DFT results

Crystal & Space group & Case & Method & Remark & Average volume per atom [Å³/atom] & measured \\
\hline
CuInSn & P4$_2$/mmc, tetragonal & - & PET-OMAD-S (machine-learned potential) & - & 21 & - \\
Co5Ni & Cmmm & +1.6% uniaxial strain along [100] & SevenNet-0 (machine-learned potential) & - & 11 & - \\
Ti$_5$Pb & Cmmm, orthorhombic & -0.5% equibiaxial strain in (001) & PET-OMat-S (machine-learned potential) & - & 18 & - \\
C$_{34}$H$_{42}$N$_6$NiS$_4$ & P$\bar{1}$, triclinic & under an applied pressure of 1.5 GPa & rVV10 & doubtful: the cell isn't fully relaxed & 9 & C34H42N6NiS4 (P-1) at ambient pressure: volume = 10.96 Å³/atom (296 K, diffraction) \\
Pb$_3$Sn$_3$Se$_5$Te & C2/m, monoclinic & - & PET-OMAD-S (machine-learned potential) & - & 28 & - \\
KBi$_2$NbSe$_6$ & C2/m, monoclinic & - & PBEsol & - & 29 & - \\
TaPt$_4$Ni$_4$ & I4/mmm, tetragonal & - & PET-OMat-S (machine-learned potential) & - & 14 & - \\
Cu$_4$ZnCdSi$_2$S$_4$Se$_4$ & P1, triclinic & uniaxial strain ∥ [010]: -0.5% & r2SCAN & - & 20 & - \\
MnH2 & I4/mmm, #139 & - & MS-B86bl & not the ground state & 6 & - \\
Na2HfCl4Br2 & C2/m & - & PBEsol & - & 29 & - \\
rock-salt HgSe & Fm$\bar{3}$m, cubic & under an applied pressure of 4.5 GPa & optB88-vdW & - & 23 & HgSe (F-43m) at ambient pressure: volume = 28.07 Å³/atom (diffraction) \\
hcp Ar & - & - & vdW-DF3-opt2 & - & 36 & - \\
C$_{20}$H$_{14}$N$_2$ & P$\bar{1}$, triclinic & under an applied pressure of 3 GPa & rVV10 & - & 8 & C20H14N2 (P-1) at ambient pressure: volume = 9.23 Å³/atom (293 K, diffraction) \\
Ti$_2$MnIr$_2$PdAl$_2$ & P$\bar{4}$m2, tetragonal & +1.6% equibiaxial strain in (001) & MACE-MPA-0 (machine-learned potential) & - & 14 & - \\
HfSn2 & Cmcm & - & r2SCAN & - & 23 & - \\
NaAg3HfTe4 & P-43m & +1.6% uniaxial strain along [001] & HSE06 & - & 33 & - \\